KSnN (P63mc, no. 186) / vdW-DF-cx / ρ 4.68 g/cm^3
LiNbF6 (R-3, no. 148) / r2SCAN / magnetic moment 0.00 μB per atom
NdSnSb2 (Cmcm, no. 63), no spin / r2SCAN+rVV10 (remark: 4f levels left out) / calculated band gap E_g 0.00 eV
BaIr2Se4 (P2/m, no. 10) / r2SCAN+rVV10 / average volume per atom 25.0 A^3/atom
Na3W2O7 (I4/mmm, no. 139) / r2SCAN+U / site magnetic moment (max.) 0.11 Bohr magnetons / magnetic polarization J 0.03 T / abs(P(E_F)) 45 % / lowest energy among non-FM spin configurations, referenced to FM 11 meV per magnetic atom
AgSn3SbTe5 (R3m, no. 160) / r2SCAN+rVV10 / magnetic moment 0.00 μB per atom
LiZnNiF6 (P42nm, no. 102) / r2SCAN+U / ρ 4.32 g/cm^3 / E_hull (compound itself excluded from the hull) 17 meV/atom
LiFeSiO4 (Pna21, no. 33) / r2SCAN+U / magnetic moment 0.00 μB per atom
RbCoO2 (Pna21, no. 33), element: Co / PBEsol+U+V (U and V by linear response) / maximum local magnetic moment (PBEsol+U+V) 2.66 Bohr magnetons
cubic BaPuO3 / r2SCAN / magnetic moment 0.00 μB per atom
PbFCl-type LaSF / r2SCAN+rVV10 / magnetic moment 0.00 μB per atom
CoNbF6 (P-1, no. 2) / r2SCAN+U / ρ 3.99 g/cm^3 / E_hull (compound itself excluded from the hull) 39 meV/atom
Si(OH)4 (I41/a, no. 88) / DD-r2SCANH / bandgap difference (lowest direct − fundamental, DD-r2SCANH) 0.42 eV
NaRhAs (P213, no. 198) / r2SCAN / ρ 5.09 g/cm^3 / cohesive energy per atom 3.49 eV/atom / total DOS at the Fermi energy 0.64 per eV per atom
Co2(AsO4)F (I41/amd, no. 141) / r2SCAN+rVV10 / average volume per atom 12.1 A^3/atom
LiBaSb (P63/mmc, no. 194) / r2SCAN / calculated band gap E_g 1.10 eV
CeB2 (P6/mmm) / r2SCAN / average volume per atom 12.3 A^3/atom
MnS (I4/mmm) / r2SCAN / average volume per atom 27.4 A^3/atom; vs lab value: MnS (F-43m): volume = 21.95 Å³/atom (diffraction)
LaCu2BS4 (I-42m) / HSE06 / calculated smallest direct gap 1.35 eV
Li4Ti3O8 (C2, no. 5) / r2SCAN+U / ρ 3.46 g/cm^3 / E_hull (compound itself excluded from the hull) 15 meV/atom
AgCrOF5 (Cm, no. 8) / r2SCAN / site magnetic moment (max.) 0.73 Bohr magnetons / magnetic polarization J 0.00 T
PdTaNbS6 (Cm, no. 8) / rev-vdW-DF2 / heat of formation -0.88 eV/atom
ZrSe2I2 (C2/m, no. 12) / r2SCAN+rVV10 / heat of formation -1.04 eV/atom
LiSrSb (F-43m) / HSE06 / calculated smallest direct gap 2.47 eV